B2 MgSc in Pm$\bar{3}$m (orthorhombic Pmma input geometry) was studied in GGA-PBE, where its cell volume per atom equals 23.6 Å³/atom.
Within GGA-PBEsol, wurtzite cadmium(II) telluride in P6$_3$mc is found to have a cell volume per atom of 34.2 Å³/atom. When CdTe (F-43m) is measured, the volume is 34.01 Å³/atom (diffraction).
A sheet of PtSe2 (-2.4% uniaxial strain in its plane, at right angles to a shortest lattice vector) was studied in GFN1-xTB (tight binding), where its computed E$_{gap}$ equals 0.88 eV.
Al2PSb in R3m was studied in HSEsol, where its computed minimum vertical band gap equals 0.966 eV.
CuPt-ordered In$_{0.5}$Ga$_{0.5}$Sb was studied in PBE+D3(BJ), where its bulk modulus B$_0$ equals 44 GPa.
cadmium copper oxide (CdCuO$_2$) in P3m1 was studied in MACE-MPA-0 (machine-learned potential), where its G$_H$ equals 14.64 GPa, its aggregate Young's modulus Y (VRH) equals 41.80 GPa, its c$_{11}$ equals 120.2 GPa, its c$_{12}$ equals 89.84 GPa, its c$_{13}$ equals 75.04 GPa and its c$_{33}$ equals 150.1 GPa.
monoclinic HfO2 in P21/c (-0.5% biaxial strain in the (010) plane) was studied in LDA (remark: doubtful), where its m$_h$* (harmonic average over directions) equals 2.721 m_0.
anti-K2NiF4-type Sr$_4$P$_2$O was studied in r²SCAN (remark: without LO-TO splitting), where its highest optical phonon frequency at Γ equals 385 cm-1.
Within GGA-PBEsol, yttrium scandium indium nitride (YSc$_2$InN$_4$) in I4/mmm (uniaxially strained by +1.5% along [100]) is found to have a unit cell dimension c of 9.174 Å, a calculated density of 5.806 g cm⁻³, an average nearest-neighbour interatomic distance of 2.292 Å, a d$_{min}$(Sc–first shell) of 2.292 Å, a longest Sc–X distance (X = first-shell neighbor) of 2.355 Å and a mean transverse strain ε$_{trans}$ of -0.345 %.
An ultrathin sheet of gallium monotelluride was studied in HSE06@PBE, where its computed minimum vertical band gap equals 2.726 eV.
Within PET-OMat-S (machine-learned potential), intermetallic PbSn in R$\bar{3}$m is found to have a cell volume per atom of 30.1 Å³/atom.
ordered Ga$_{0.5}$Al$_{0.5}$P in P$\bar{4}$m2 (biaxial ε$_∥$ = +1%, (001) plane) was studied in GGA-PBE, where its ε$_⊥$ (normal to the (001) plane) equals -0.915 %.
cobalt nickel silicide (CoNiSi$_2$) in P4/mmm (biaxial ε$_∥$ = -2.4%, (100) plane) was studied in GGA-PBEsol, where its lowest optical phonon frequency at Γ (imaginary shown as negative) equals 121.9 cm-1.
Within PET-OMat-S (machine-learned potential), intermetallic CoCu$_2$Sn in P4mm (remark: without LO-TO splitting) is found to have a highest optical phonon frequency at Γ of 207 cm-1.
tantalum tungsten selenide (TaWSe$_4$) in Pmmn (uniaxially strained by +2% along [001]) was studied in LAK (remark: doubtful), where its average DOS within approximately ±0.4 eV of the Fermi level equals 0.406 states/eV per atom.
Within GGA-PBE, hafnium molybdenum nitride (HfMo$_3$N$_4$) in C2/m is found to have a cell volume per atom of 10.5 Å³/atom.
barium cadmium phosphide (BaCd$_2$P$_2$) in P$\bar{3}$m1 (biaxial ε$_∥$ = +0.8%, (0001) plane) was studied in GGA-PBE, where its ε$_⊥$ (normal to the (0001) plane) equals -0.512 %.
wurtzite lithium fluoride was studied in SevenNet-0 (machine-learned potential), where its energy relative to the rock-salt phase equals 7.31 meV per atom.
Within SevenNet-0 (machine-learned potential), ordered ZnSe$_{0.4}$Te$_{0.6}$ in Cm is found to have a lowest optical phonon frequency at Γ (imaginary shown as negative) of 46.22 cm-1.
marcasite-type nickel diarsenide was studied in GGA-PBE, where its average DOS within approximately ±0.2 eV of the Fermi level equals 0.421 states/eV per atom.
Within GGA-PBE, platinum is found to have an average DOS within approximately ±0.2 eV of the Fermi level of 1.901 states/eV per atom, an average Fermi velocity of 4.076 10⁵ m/s, a G$_H$ of 53.86 GPa, an aggregate Young's modulus Y (VRH) of 150.7 GPa, a c$_{11}$ of 306.8 GPa and a c$_{12}$ of 220.0 GPa. In experiments on it, the shear modulus is 60.8 GPa (fcc (A1)), the Young's modulus is 167 GPa (293 K), the C11 is 346.7 GPa (cubic, single crystal) and the C12 is 251 GPa (fcc).
Within GGA-PBE, ordered Zr$_{0.25}$Ti$_{0.75}$O$_2$ in Cm (biaxial ε$_∥$ = -1%, (100) plane) is found to have a cell volume per atom of 12.8 Å³/atom.
RuCoPtSi6 in Imm2 (+1% biaxial strain in the (100) plane) was studied in CHGNet 0.3.0 (machine-learned potential) (remark: doubtful: it relaxed to a cell whose proportions differ from the given one's by over 8%), where its cell volume per atom equals 14.5 Å³/atom.
tin lanthanum tantalum oxide (Sn$_2$LaTaO$_6$) in R$\bar{3}$ was studied in HSE06@PBE, where its computed E$_{gap}$ equals 3.73 eV.
CdHgPCl in Pmm2 (-1.2% biaxial strain in the (010) plane) was studied in r2SCAN+rVV10, where its computed minimum vertical band gap equals 1.429 eV.
Within LDA, WMoTe4 in P-6m2 is found to have a lowest optical phonon frequency at Γ (imaginary shown as negative) of 27.12 cm-1.
barium ruthenium niobium oxide (Ba$_2$RuNbO$_6$) in P4/mmm was studied in MACE-MPA-0 (machine-learned potential), where its E$_f$ equals -2.45 eV per atom.
gallium aluminum oxide (GaAlO$_3$) in R3c (biaxial ε$_∥$ = -3%, (0001) plane) was studied in GGA-PBE, where its computed minimum vertical band gap equals 4.071 eV. Experiment gives GaAlO3 (alloy, R-3c) a band gap of 6.45 eV (film, XPS energy-loss onset).
cubic Laves phase MgZn$_2$ was studied in r²SCAN, where its calculated density equals 5.348 g cm⁻³, its average nearest-neighbour interatomic distance equals 2.720 Å, its lattice parameter a equals 7.276 Å and its mean Mg-site bond distance (CN = 16) equals 3.050 Å. When MgZn2 (η', distorted Ni2In (B8_2) type, P21/m) is measured, the density is 4.34 g/cm³ (density from lattice constants, precipitate in Al-Zn-Mg alloy, electron diffraction).
Within GGA-PBEsol, intermetallic MnFePd$_6$ in Fm$\bar{3}$m is found to have a calculated density of 10.96 g cm⁻³, an average nearest-neighbour interatomic distance of 2.717 Å, a lattice parameter a of 7.686 Å and a mean Pd-site bond distance (CN = 12) of 2.717 Å.
Within PET-OMat-S (machine-learned potential), Ga$_7$PSb$_6$ in R3m is found to have a lowest optical phonon frequency at Γ (imaginary shown as negative) of 26.29 cm-1.
TlSbTe2 in P4/mmm was studied in GGA-PBE (remark: doubtful: it includes the strain energy of another functional's geometry), where its E$_f$ equals 0.10 eV per atom.